DFT results

Crystal; Symmetry; Case; Theory; Remark; Result; observed
rhombohedral Al3O6Y; R3, #146; -; MACE-MPA-0+D3(BJ) (machine-learned potential); -; ΔH_f -3.31 eV per atom; -
cubic BaSnO3 (barium stannate); Pm-3m, #221; lattice parameters set to SrSnO3 values; GGA-PBEsol; doubtful; calculated lowest direct band-gap energy E_dir 1.787 eV; unstrained BaSnO3 (cubic perovskite, Pm-3m): smallest direct gap 3.57 eV (single crystal, 300 K, STEM-EELS)
zinc blende aluminum phosphide; F-43m, #216; -; rSCAN; -; reciprocal of the direction-averaged inverse hole effective mass 0.362 m0; -
orthorhombic GeSi; Imm2, #44; (100) in-plane biaxial strain of -1.5%; GFN1-xTB (tight binding); without LO-TO splitting; highest-frequency Γ mode without LO–TO splitting 431 1/cm; Si0.5Ge0.5 (diamond-type random alloy, Fd-3m): highest zone-centre phonon 490 cm⁻¹ (film, 300 K, Raman scattering)
Li2O; Fm-3m; -2% biaxial strain in the (111) plane; LAK; doubtful: the cell isn't fully relaxed; lowest zone-center optical phonon frequency (negative if imaginary) 444.3 1/cm; -
tetragonal strontium carbide; -; -; HSEsol; -; calculated lowest direct band-gap energy E_dir 3.721 eV; -
rhombohedral BGaP2; R3m, #160; P = 4.5 GPa; PET-OMAD-S (machine-learned potential); -; mean atomic volume 15.0 A^3/atom; -
tetragonal Cl2NaTl; P4/mmm, #123; -; GGA-PBEsol; doubtful: the cell is unstable against strain in DFT; "single-crystal elastic constant C11 58.31 GPa; single-crystal elastic constant C12 9.10 GPa; single-crystal elastic constant C13 15.33 GPa; single-crystal elastic constant C33 67.45 GPa; single-crystal elastic constant C44 -7.91 GPa"; -
cubic K8S3Se; Pm-3m, #221; -; PET-OMat-S (machine-learned potential); -; bulk elastic modulus 17 GPa; -
hexagonal SiC (silicon carbide); P-6m2, #187; -; PET-OMat-S (machine-learned potential); -; energy difference ΔE with respect to the P3m1 phase 1317 meV/atom; -
Pb6SnSe7; R-3; -; rSCAN; doubtful: it includes the strain energy of another functional's geometry; ΔH_f -0.64 eV per atom; -
WMo3S4Se4; Cm; +3% uniaxial strain along [001]; MACE-MPA-0+D3(BJ) (machine-learned potential); -; "elastic strain energy 7.184 meV/atom; uniaxial stress (+ tensile, − compressive) 3.889 GPa"; -
tetragonal CGeSi2; P-4m2, #115; (001) in-plane biaxial strain of +1%; PBE+D3(BJ); without LO-TO splitting; highest-frequency Γ mode without LO–TO splitting 612 1/cm; -
1T-tantalum diselenide; -; (0001) in-plane biaxial strain of -1.5%; DFT-LDA; -; lowest zone-center optical phonon frequency (negative if imaginary) 158.3 1/cm; -
tetragonal Cr4Si2Zr; P42/mnm, #136; -; GGA-PBE; -; mean atomic volume 13.6 A^3/atom; -
trigonal HgTe2Zn; P3m1, #156; (0001) in-plane biaxial strain of -1.5%; Stillinger-Weber (force field); -; "elastic strain energy 3.682 meV/atom; direction-averaged in-plane stress σ_ip (positive for tension) -1.251 GPa"; -
Cu2TaNbS6; Pmc21; +0.8% uniaxial strain along [010]; GGA-PBE; -; mean atomic volume 20.4 A^3/atom; -
rhombohedral Pb3S2Se3Sn2; R-3m, #166; (10-10) in-plane biaxial strain of +1%; GGA-PBE; -; calculated bandgap 0.00 eV; -
CuPt-ordered Ga2AsSb; R3m; +1.6% biaxial strain in the (11-20) plane; GGA-PBEsol; -; mean atomic volume 26.2 A^3/atom; -
Ba2LaCu3O7; Pmmm; at 7.5 GPa; r²SCAN; -; "lattice parameter along the a axis 3.824 Å; b-axis length 3.871 Å; unit-cell edge length c 11.47 Å; density ρ 7.002 g/cc; ⟨d_NN⟩ 2.075 Å; shortest bond length from O to its first coordination sphere 1.835 Å"; Ba2LaCu3O7 (La-123 structure, Pmmm): a = 3.923, c = 11.782 Å (X-ray diffraction, on the paper's own axes)
NaEuCd2; P4/mmm; -; SevenNet-l3i5 (machine-learned potential); -; "Hill-averaged shear modulus G_H 8.16 GPa; polycrystalline Young's modulus (Hill) 20.79 GPa; single-crystal elastic constant C11 23.99 GPa; single-crystal elastic constant C12 12.28 GPa; single-crystal elastic constant C13 10.59 GPa; single-crystal elastic constant C33 22.85 GPa"; -
trigonal S5SeSn3; P3m1, #156; -; PBE+D3(BJ); -; "single-crystal elastic constant C13 14.04 GPa; single-crystal elastic constant C33 29.69 GPa; single-crystal elastic constant C44 11.02 GPa; Poisson's ratio (Hill) 0.237"; -
rhombohedral As5Ga7P2; R3m, #160; -; GFN1-xTB (tight binding); without LO-TO splitting; highest-frequency Γ mode without LO–TO splitting 328 1/cm; -
trigonal C2SiTi; P3m1, #156; P3m1 ordering, 12% unlike pairs; PET-OMat-S (machine-learned potential); -; mean atomic volume 11.9 A^3/atom; -
tetragonal AlO8Ti2V; I-4, #82; -; GGA-PBE; -; "density ρ 4.326 g/cc; ⟨d_NN⟩ 1.818 Å; lattice parameter along the a axis 4.732 Å; unit-cell edge length c 10.34 Å; mean distance between the titanium site and the 8 closest atoms 2.128 Å"; -
rhombohedral O4TaTi; R-3m, #166; -; CHGNet 0.3.0 (machine-learned potential); -; bulk elastic modulus 255 GPa; -
monoclinic AlGaIn2N4; Pm, #6; (010) in-plane biaxial strain of +1%; GGA-PBE; -; "distance from nitrogen to the furthest atom in its first coordination sphere 2.217 Å; out-of-plane strain ε_⊥ for the (010) orientation -0.667 %"; -
orthorhombic MoW; Cmme, #67; under biaxial strain of +1.5% in the (001) plane, other dimensions fixed; SevenNet-0 (machine-learned potential); -; "elastic strain energy 13.32 meV/atom; direction-averaged in-plane stress σ_ip (positive for tension) 8.447 GPa"; -
tetragonal CaO6PbRu2; P4/mmm, #123; -; MACE-MPA-0 (machine-learned potential); -; lowest zone-center optical phonon frequency (negative if imaginary) -111.5 1/cm; -
SbGa2P2As; Imm2; -3% biaxial strain in the (100) plane; MS2; -; density of states within about 0.2 eV of the Fermi energy 0.154 states/eV per atom; -
RbNaAu6S4; Cm; -; GGA-PBEsol; doubtful: it includes the strain energy of another functional's geometry; ΔH_f -0.19 eV per atom; -
hexagonal Ni3Sb; P63/mmc, #194; (0001) in-plane biaxial strain of +1.5%; PET-OMAD-S (machine-learned potential); -; "elastic strain energy 4.500 meV/atom; direction-averaged in-plane stress σ_ip (positive for tension) 3.714 GPa"; -